Crystal; Symmetry; Case; Theory; Remark; Result; observed
Cs2TiBr4I2; Immm; -; LDA; -; orientationally averaged effective hole mass (harmonic average) 0.764 m₀; -
Mn8O; Fm-3m; -; r2SCAN; doubtful: the cell isn't fully relaxed; ΔHf -0.12 eV/atom; -
Li2AgF3; P-3m1; at 4.5 GPa; LAK; -; mean atomic volume 9.7 Å^3/atom; -
Hg6S5Te; C2; -; r2SCAN; -; calculated band gap 0.00 eV; -
Ag2Cu2Al; Imm2; -3% uniaxial strain along [100], other dimensions held; r2SCAN; -; "density of states within about 0.2 eV of the Fermi energy 0.257 states/eV per atom; stress along the uniaxial loading direction (positive for tension) -5.999 GPa"; -
rock-salt indium phosphide; Fm-3m; -; GFN1-xTB (tight binding); -; mean atomic volume 20.1 Å^3/atom; InP (F-43m): volume 25.41 Å³/atom (diffraction)
NbW3SSe7; P3m1; -; HSE12s; -; density of states within about 0.4 eV of the Fermi energy 0.182 states/eV per atom; -
Y5ScAl2O2; Amm2; -; MACE-MPA-0 (machine-learned potential); without LO-TO splitting; ω_max(Γ) 267 cm⁻¹; -
indium disilicate; P2_1/m; -; r2SCAN; -; "lattice parameter a 4.949 Å; lattice parameter b 7.705 Å; lattice parameter c 7.232 Å; density 5.090 g/cm3; average distance from each atom to its closest neighbor 1.713 Å; conventional unit-cell parameter β 109.7 deg"; In2Si2O7 (C2/m): density 5112 kg/m³
Al3PAs2; P-3m1; -; HSEsol; -; density of states within about 0.2 eV of the Fermi energy 0.261 states/eV per atom; -
Cd4S2SeTe; P3m1; -2% uniaxial strain along [0001]; PBEsol; without LO-TO splitting; ω_max(Γ) 288 cm⁻¹; -
Cu2HgSiSe4; Pmn2_1; -; PBEsol; -; ΔHf -0.28 eV/atom; -
HfTa2Ge2; P4/mbm; +2% uniaxial strain along [110], other dimensions held; r2SCAN; -; "density of states within about 0.2 eV of the Fermi energy 0.248 states/eV per atom; strain-induced change in total energy 6.549 meV/atom; stress along the uniaxial loading direction (positive for tension) 5.915 GPa"; -
TaTiPt10; Pmmm; -; SevenNet-0 (machine-learned potential); -; B0 217 GPa; -
V7Cu; Im-3m; -; r2SCAN; -; "νH 0.397; polycrystalline P-wave velocity 6.069 km s⁻¹; S-wave velocity of the polycrystalline material 2.507 km s⁻¹; Debye temperature derived from elastic moduli 359.5 K"; -
RuIr8; I4/mmm; -; PBEsol; -; density of states within about 0.2 eV of the Fermi energy 0.835 states/eV per atom; -